We ran DFT (LDA) on TaPt₃SSe₇ (No. 156) and found that its volume is 20.2 Å³ per atom.

When RbCdSb (No. 129) ((001) biaxial strain, ε = -1.2%) is calculated with DFT-PBEsol, the volume is 32.5 Å³ per atom.

We ran DFT-r2SCAN on SnSb (No. 191) and found that its volume is 28.1 Å³ per atom. In experiments on SnSb (Fm-3m), the volume is 28.79 Å³/atom (diffraction).

When SbAuNiSn (No. 156) is calculated with PET-OMat-S (machine-learned potential), the volume is 20.4 Å³ per atom.

When HfVWN3 (P3m1) (at 4.5 GPa) is calculated with DFT-PBE (remark: doubtful: the cell's symmetry or starting geometry may have kept it from a lower structure), the volume is 10.1 Å³ per atom.

When InAl₂N₃ (No. 156) ((0001) biaxial strain, ε = -1.5%) is calculated with DFT-PBEsol, the volume is 11.8 Å³ per atom.

When HfZr₂SiO₈ (No. 82) (at p = 15 GPa) is calculated with DFT-PBE, the volume is 10.2 Å³ per atom.

We ran PET-OMat-S (machine-learned potential) on HfTi₂V₂N₅ (No. 166) (uniaxial strain ∥ [0001]: -1.6%) and found that its volume is 9.7 Å³ per atom.

We ran MACE-MPA-0 (machine-learned potential) on InGaO3 (Cm) and found that its volume is 12.5 Å³ per atom. When InGaO3 (P63/mmc) is measured, the volume is 11.42 Å³/atom (diffraction).

We ran PBE+D3(BJ) on AlB₅As₆ (No. 38) and found that its volume is 18.6 Å³ per atom.

When C (No. 166) is calculated with rev-vdW-DF2, the volume is 9.0 Å³ per atom. As measured, C (Fd-3m) has a volume of 5.67 Å³/atom (303 K, diffraction).

We ran PET-OMAD-S+D3(BJ) (machine-learned potential) on CsRbSn2Cl6 (P4/mmm) and found that its volume is 32.1 Å³ per atom.

When VAs (No. 194) is calculated with DFT-PBE, the volume is 15.3 Å³ per atom.

When Hf4C3N (R-3m) (+2.4% biaxial strain in the (11-20) plane) is calculated with DFT-PBEsol, the volume is 12.5 Å³ per atom.

When Hf4S2Se3Te3 (P3m1) is calculated with vdW-DF-cx, the volume is 25.3 Å³ per atom.

We ran DFT (LDA) on LiVS2 (P-3m1) and found that its volume is 13.9 Å³ per atom. As measured, it has a volume of 15.19 Å³/atom (diffraction).

We ran DFT (LDA) on chalcopyrite CuGaSe₂ (No. 122) ((001) biaxial strain, ε = +0.75%) and found that its volume is 21.1 Å³ per atom. When unstrained CuGaSe2 (I-42d) is measured, the volume is 21.76 Å³/atom (293 K, diffraction).

We ran DFT-r2SCAN on ordered ZnS₀.₅Te₀.₅ (No. 156) ((112̄0) biaxial strain, ε = -2.25%) and found that its volume is 23.1 Å³ per atom.

When Ga2NP (P3m1) is calculated with MACE-MPA-0 (machine-learned potential), the volume is 16.1 Å³ per atom.

When CaCuO₂ (No. 123) is calculated with DFT-r2SCAN, the volume is 11.6 Å³ per atom.

We ran DFT-r2SCAN on LiCdH₂ (No. 123) (at p = 5 GPa) and found that its volume is 10.8 Å³ per atom.

When WMoO6 (P21/m) is calculated with DFT-PBEsol, the volume is 14.0 Å³ per atom.

We ran DFT (LDA) on Cs₂Zn₃ZrF₁₂ (No. 166) ((0001) biaxial strain, ε = +3.6%) and found that its volume is 16.3 Å³ per atom.

When Mg₂ZnO₃ (No. 156) ((0001) biaxial strain, ε = -2.4%) is calculated with rigid-ion Morse (force field), the volume is 11.7 Å³ per atom.

We ran DFT-PBE on NbRu₃O₈ (No. 148) (uniaxial strain ∥ [11̄00]: -3.6%) and found that its volume is 9.9 Å³ per atom.

When Ga2Al2PAs3 (Cm) is calculated with GFN1-xTB (tight binding), the volume is 22.5 Å³ per atom.

When CoGa₂O₄ (No. 227) is calculated with SevenNet-0+D3(BJ) (machine-learned potential), the volume is 10.6 Å³ per atom.

When ordered Mg₀.₇₅Cd₀.₂₅O (No. 221) ((001) biaxial strain, ε = +2%) is calculated with BLYP, the volume is 11.7 Å³ per atom.

When WTiAl₁₀ (No. 149) is calculated with EAM (force field), the volume is 17.0 Å³ per atom.

When InS (P63/mmc) is calculated with PBE+D3(BJ), the volume is 26.1 Å³ per atom. Experimentally, InS (Pnnm) has a volume of 23.29 Å³/atom (diffraction).

When AgCu₁₁Al₄ (No. 115) ((001) biaxial strain, ε = +1.5%) is calculated with DFT-PBE, the volume is 13.1 Å³ per atom.

When In3Ga2P3As2 (Imm2) (+0.75% biaxial strain in the (010) plane) is calculated with SevenNet-0 (machine-learned potential), the volume is 25.4 Å³ per atom.